Calculated properties

NbMo2S3Se3 (P3m1), +0.75% biaxial strain in the (0001) plane by PBE+D3(BJ) -> volume per atom 19 Å³ per atom
O3PbZr (Amm2), -1% strain applied along the [010] axis by r²SCAN -> volume per atom 15 Å³ per atom [expt.: unstrained O3PbZr (Amm2): volume = 14.36 Å³/atom (diffraction)]
MgO8SnV2 (Amm2) by LDA -> volume per atom 11 Å³ per atom
CCr2NNb2 (P4mm), biaxially strained by -0.75% in the (001) plane by PBEsol -> volume per atom 11 Å³ per atom
Ba3SrSn2O8 (Amm2) by r²SCAN -> volume per atom 16 Å³ per atom
zinc-blende CdS (F-43m), +1.5% biaxial strain in the (111) plane by Stillinger-Weber (force field) -> volume per atom 25 Å³ per atom [expt.: unstrained CdS (F-43m): volume = 24.81 Å³/atom (diffraction)]
ilmenite-type O3SnZn (R-3), biaxially strained by +3% in the (0001) plane by PBEsol -> volume per atom 12 Å³ per atom
Pd4Se5SnTe5 (P3m1), -1.5% strain applied along the [1-100] axis by r2SCAN+rVV10 -> volume per atom 23 Å³ per atom
NiPtSi2 (Pmn2_1), +0.75% strain applied along the [010] axis by PBE -> volume per atom 14 Å³ per atom
Pd2Ir2GeSi (P-6m2) by r²SCAN -> volume per atom 14 Å³ per atom
GaIn5Sb6 (Pm), +1.2% strain applied along the [010] axis by PBEsol -> volume per atom 34 Å³ per atom
MoP2 (C2/m), -2% uniaxial strain along [010] by MACE-MPA-0 (machine-learned potential) -> volume per atom 15 Å³ per atom
CoNiGeSi (Pmn21) by CHGNet 0.3.0 (machine-learned potential) -> volume per atom 13 Å³ per atom
PbSe2Zn (R3m) by PET-OMat-S (machine-learned potential) -> volume per atom 31 Å³ per atom
Zn4SSe3 (Pmm2), at 4 GPa by rev-vdW-DF2 -> volume per atom 19 Å³ per atom
rock-salt SnTe (Fm-3m), biaxially strained by -1.5% in the (001) plane by PBE -> volume per atom 32 Å³ per atom [expt.: unstrained SnTe (Fm-3m): volume = 31.55 Å³/atom (diffraction)]
HfSi4Ti3 (Pm), biaxially strained by +0.75% in the (001) plane by PET-OMAD-S (machine-learned potential) -> volume per atom 15 Å³ per atom
NbO6RuSr2 (I4/m) by r²SCAN -> volume per atom 13 Å³ per atom
HfO4Ti (I-4m2), biaxially strained by +0.8% in the (001) plane by LDA -> volume per atom 12 Å³ per atom
FeCoNi6 (R-3m) by PBEsol -> volume per atom 11 Å³ per atom
BeCdS3Zn (P3m1) by PBE -> volume per atom 20 Å³ per atom
B2Nb (P6_3/mmc), at a pressure of 8 GPa by PET-MAD-S 1.6 (machine-learned potential) -> volume per atom 10 Å³ per atom
AgBrInP (I2_12_12_1) by PET-MAD-S 1.6 (machine-learned potential) -> volume per atom 28 Å³ per atom
double perovskite AlO6SbSr2 by CHGNet 0.3.0 (machine-learned potential) -> volume per atom 12 Å³ per atom
Ge3Si4Sn (P3m1) by PET-OMat-S (machine-learned potential) -> volume per atom 23 Å³ per atom
GeHfO8Zr2 (P-42m), at a pressure of 7.5 GPa by PET-OMat-S (machine-learned potential) -> volume per atom 11 Å³ per atom
V4CN3 (Pm-3m) by GFN1-xTB (tight binding) -> volume per atom 8 Å³ per atom
Al5P3As2 (I-4m2), -0.75% biaxial strain in the (110) plane by rSCAN -> volume per atom 21 Å³ per atom
MgO (Fm-3m), at 3 GPa by PBE+D3 -> volume per atom 9 Å³ per atom [expt.: MgO (Fm-3m) at ambient pressure: volume = 9.44 Å³/atom (diffraction)]
Mo2S7SeW2 (P3m1), biaxially strained by +1% in the (0001) plane by GFN1-xTB (tight binding) (remark: doubtful: it relaxed to a cell whose proportions differ from the given one's by over 8%) -> volume per atom 18 Å³ per atom
Al2In3P5 (Imm2) by MACE-MPA-0 (machine-learned potential) -> volume per atom 24 Å³ per atom
BiFeLaO6Sc (R3) by PBEsol -> volume per atom 13 Å³ per atom